PBEsol run on V₃CuN (Pm3̄m) finished: average DOS within approximately ±0.2 eV of the Fermi level = 1.026 states/eV per atom, Hill-averaged shear modulus G_H = 95.81 GPa, Young's modulus (Voigt–Reuss–Hill average) = 253.2 GPa, C11 = 405.2 GPa, C12 = 151.9 GPa, C44 = 79.40 GPa
EAM (force field) run on PtCu₅ (P6̄2m) finished: frequency of the lowest Γ-point optical mode (negative values denote imaginary frequencies) = 99.28 cm^-1
r2SCAN run on CdAlGaSe₂Te₂ (C2) (remark: without LO-TO splitting) finished: ω_max(Γ) = 340 cm^-1
r2SCAN run on YZrB₄ (P6/mmm) finished: intrinsic resistivity at 300 K = 9 μΩ-cm
PET-MAD-S 1.6 (machine-learned potential) run on In2Al2N3As (Pm), -3% biaxial strain in the (001) plane, other dimensions held finished: frequency of the lowest Γ-point optical mode (negative values denote imaginary frequencies) = 61.83 cm^-1
r2SCAN run on double perovskite Ba₂ScTaO₆ finished: frequency of the lowest Γ-point optical mode (negative values denote imaginary frequencies) = 112.6 cm^-1, orientationally averaged electronic relative permittivity ε_r,∞ = 4.552, n_∞ (orientational average) = 2.134, optical anisotropy Δn (n_e − n_o) = 0.000
PET-MAD-S 1.6+D3(BJ) (machine-learned potential) run on PbSi4C5 (I-4m2) finished: Hill-averaged shear modulus G_H = 138.9 GPa, Young's modulus (Voigt–Reuss–Hill average) = 335.4 GPa, C11 = 423.4 GPa, C12 = 30.55 GPa, C13 = 121.8 GPa, C33 = 321.4 GPa
HISS+SOC run on Sr₂RhZn (Amm2) finished: average DOS within approximately ±0.2 eV of the Fermi level = 0.478 states/eV per atom, average band velocity magnitude at E_F = 4.513 10⁵ m/s
SCAN+rVV10 run on GaSi₃C₃N (Pm) finished: formation energy from the elements = -0.4 eV/atom
r2SCAN50 run on InSe (Pnnm), same cell size and shape as InS finished: calculated energy band gap = 4.0 eV [experimental value: unstrained InSe (phase not stated): band gap = 1.19 eV (single crystal, 293 K)]
r2SCAN run on AlGa2PAs2 (I-4m2) finished: formation energy from the elements = -0.5 eV/atom
PBEsol run on Ga₂O₃ (Pbcn), (100) in-plane biaxial strain of +2% finished: ε(0) = 17 [experimental value: unstrained Ga2O3 (β, monoclinic, C2/m): static permittivity = 10]
r2SCAN run on Zr6PtBi2 (P-62m) finished: volume = 23 Å³/atom
HISS run on ZrSn2S2Se4 (C2/m) finished: calculated direct gap E_g,dir = 1.708 eV
HSE12 run on Mo₂WTiSi₄ (Pmm2) finished: average DOS within approximately ±0.2 eV of the Fermi level = 0.320 states/eV per atom
LDA run on SiSe₂ (Ibam), at a pressure of 6 GPa (remark: without LO-TO splitting) finished: ω_max(Γ) = 512 cm^-1 [experimental value: SiSe2 (bulk chain structure of edge-sharing tetrahedra, Ibam) at ambient pressure: highest zone-centre phonon = 515 cm⁻¹ (Raman)]